Fe2Co (space group P-3m1, #164) by DFT-r2SCAN => bulk modulus K 197 GPa
ScTi3 (space group Pmm2, #25) by DFT-r2SCAN => electric field gradient Vzz at Sc -2.33 ×10²¹ V/m², Sc quadrupolar asymmetry parameter ηQ 0.67, Sc quadrupolar coupling magnitude 12.4 MHz, frequency of the uppermost Sc NQR line 2.53 MHz
Li4ZnNpO6 (space group C2, #5) by DFT-r2SCAN => site-projected magnetic moment of Np 1.00 μ_B
VMn2Fe (space group F-43m, #216) by DFT-r2SCAN => Fermi-level DOS projected onto V 3d orbitals (per eV per V atom) 0.54, Fermi-level DOS projected onto Mn 3d orbitals (per eV per Mn atom) 0.82, Fermi-level DOS projected onto Fe 3d orbitals (per eV per Fe atom) 1.07
monoclinic lithium cesium sulfate by DFT-r2SCAN => effective mass of holes in the b direction 7.7 mₑ, mh* (2° from c) 25 mₑ, valence-band hole effective mass at an angle of 2° to the reciprocal axis a* 32 mₑ
La3(TeO6)(BO3) (space group P6_3, #173) by DFT-r2SCAN => me* (DOS) 1.3 mₑ, NC (300 K) 3.7e+19 cm^-3, splitting between the lowest and second-lowest conduction bands 0.09 eV, mh* 17 mₑ, hole density-of-states effective mass 15 mₑ, Nv at 300 K 1.5e+21 cm^-3
Ce3Al (space group P6_3/mmc, #194) by DFT-r2SCAN => average volume per atom 26 A^3/atom [experimental value: volume 29.27 Å³/atom (diffraction)]
MgZrNi4 (space group F-43m, #216) by DFT-r2SCAN => calculated band gap Eg 0.0 eV
MgCuGa2 (space group Cmcm) by DFT-r2SCAN => 44 component of the elastic stiffness tensor in Voigt notation 63.7 GPa, 55 component of the elastic stiffness tensor in Voigt notation 55.9 GPa, 66 component of the elastic stiffness tensor in Voigt notation 25.6 GPa
MgZn3S4 (space group I-42m, #121) by DFT-r2SCAN => me* 0.23 mₑ
V4CoAuC2 (space group P-6m2, #187) by DFT-r2SCAN => dNN(V–C) 1.99 Å, dNN(V–Co) 2.59 Å, dNN(V–Au) 2.81 Å
Ag6CuSe4 (space group I-42m, #121) by DFT-r2SCAN => average Bader volume per Ag atom 18.5 Å3, average Bader volume per Cu atom 12.2 Å3, average Bader volume per Se atom 23.9 Å3
FrCuAlF6 (space group Imma, #74) by DFT-r2SCAN => electric field gradient Vzz at Al 1.74 ×10²¹ V/m², Al quadrupolar asymmetry parameter ηQ 0.04, Al quadrupolar coupling magnitude 6.16 MHz, frequency of the uppermost Al NQR line 1.85 MHz
La2NiN (space group Cmcm, #63) by DFT-r2SCAN => ρλ along the worst axis 77.4 ×10⁻¹⁶ Ω m²
CsHgAsS3 (space group P2_1/c, #14) by DFT-HSE06 => calculated band gap Eg 2.9 eV
C20H24CdCl2N4O10 (space group P-1) by r2SCAN+rVV10 => dNN(H–C) 1.08 Å, dNN(C–O) 1.27 Å, dNN(N–C) 1.32 Å, dNN(O–Cl) 1.44 Å, dNN(Cd–O) 2.23 Å